Calculations on magnesium monoxide with r2SCAN+D4 yield a computed bandgap of 5.82 eV. In experiments on MgO (Fm-3m), the band gap is 7.8 eV (magnesia).
With HSE06, we obtain for Mg2ZnSSeTe [C2] a computed bandgap of 2.61 eV.
With PBEsol+D3, we obtain for trifluorophosphine sulfide [Pmn2₁, orthorhombic] (at p = 1.5 GPa) a computed bandgap of 4.06 eV.
With vdW-DF2, we obtain for ScZnRhO4 [Imma] a computed bandgap of 0.76 eV.
Calculations on NaLi2Au3C6 [R32] with WC yield a computed bandgap of 1.53 eV.
Calculations on Sc₂S [P-3m1, trigonal] (uniaxial strain ∥ [1-100]: +2.4%) with WC yield a computed bandgap of 0.00 eV.
With r2SCAN+SOC, we obtain for platinum digermanide [Pnnm, orthorhombic] (+3.6% [001] uniaxial strain, lateral dimensions fixed) a computed bandgap of 0.00 eV. When unstrained PtGe2 (Pnnm) is measured, the band gap is 0 eV (metallic, no gap).
Calculations on MgZn₂O₃ [I4/mmm, tetragonal] (at p = 3 GPa) with HSE06 yield a computed bandgap of 3.48 eV. In the lab, MgZn2O3 (alloy, P63mc) shows a band gap of 3.99 eV (film, optical transmission).
Calculations on zinc-blende aluminum monophosphide [F-43m, cubic] with AK13 yield a computed bandgap of 2.99 eV. Experiment gives AlP (F-43m) a band gap of 2.43 eV (zinc blende, 298 K).
Calculations on CaMgW₂O₈ [I-4, tetragonal] with r2SCAN yield a computed bandgap of 4.06 eV.
Calculations on Zr₂Co [I4/mmm, tetragonal] with PBEsol+DMFT yield a computed bandgap of 0.00 eV. Experimentally, Zr2Co (I4/mcm) has a band gap of 0 eV (a metal, no gap).
Calculations on InGaNAs [R3m, rhombohedral] (biaxially strained by -2% in the (0001) plane) with HSE06 yield a computed bandgap of 0.00 eV.
Calculations on ZrTi2N3 [R32] with r2SCAN+D3(BJ)-ATM yield a computed bandgap of 0.00 eV.
With HSE06, we obtain for sodium yttrium sulfide [R-3m, rhombohedral] a computed bandgap of 3.27 eV. Experiment gives NaYS2 (R-3m) a band gap of 4.01 eV (doped, band edge in photoluminescence excitation).
With TASK, we obtain for aluminium antimonide (biaxially strained by -1% in the (111) plane) a computed bandgap of 2.08 eV. In experiments on unstrained AlSb (F-43m), the band gap is 1.63 eV (300 K).
With HSE06, we obtain for CSi₃ [C2/m, monoclinic] a computed bandgap of 0.00 eV.
Calculations on Cd₄Co [I4/m, tetragonal] (biaxially strained by +2.25% in the (001) plane) with HSEsol yield a computed bandgap of 0.00 eV.
Calculations on TiNiAg [I4mm, tetragonal] with PBEsol yield a computed bandgap of 0.00 eV.
With HSE06, we obtain for zinc metatitanate [Cmc2₁, orthorhombic] a computed bandgap of 4.08 eV. Experiment gives ZnTiO3 (R-3) a band gap of 3.1 eV.
Calculations on Sn₃SeTe₂ [C2/m, monoclinic] with r2SCAN yield a computed bandgap of 0.00 eV.
With SCAN, we obtain for Cr₄Ga [I4/m, tetragonal] a computed bandgap of 0.00 eV.
Calculations on Cd3Al3Bi3SeS2 [Cm] with LDA yield a computed bandgap of 0.00 eV.
With BLYP, we obtain for orthorhombic disilver sulfate a computed bandgap of 1.21 eV. In experiments on it, the band gap is 3.86 eV (orthorhombic, powder, 300 K, UV-vis-NIR diffuse reflectance).
Calculations on MgCu₂GeSe₄ [I-42m, tetragonal] (uniaxial strain ∥ [001]: -1.5%) with revPBE0 yield a computed bandgap of 1.94 eV.
With HSE12s, we obtain for ordered Hf₀.₅Ti₀.₅GeO₄ [I-4, tetragonal] (lattice fixed to that of HfZrGe₂O₈) a computed bandgap of 4.41 eV.
With DD-RSH-CAM+SOC, we obtain for CsK4Cl5 [Immm] a computed bandgap of 8.74 eV.
Calculations on TlYTe2 [R3m] (on the lattice of TlBiTe2) with HSE06 yield a computed bandgap of 1.22 eV.
With r2SCANh, we obtain for strontium zirconium trioxide [R3c, rhombohedral] a computed bandgap of 5.14 eV.
Calculations on 3C-carborundum ((111) biaxial strain, ε∥ = +1%, ε⊥ = 0) with HSE06 yield a computed bandgap of 2.27 eV. When unstrained SiC (3C, F-43m) is measured, the band gap is 2.2 eV (298 K).
Calculations on CdZnS2 [P-4m2] with WC yield a computed bandgap of 1.27 eV.
Calculations on Rb2SCl6 [Fm-3m] (+0.5% uniaxial strain along [111]) with r2SCAN yield a computed bandgap of 2.31 eV.
With B3PW91, we obtain for zinc-blende beryllium monoxide (at p = 2 GPa) a computed bandgap of 9.02 eV. Experimentally, BeO (wurtzite, P63mc) at ambient pressure has a band gap of 10.6 eV.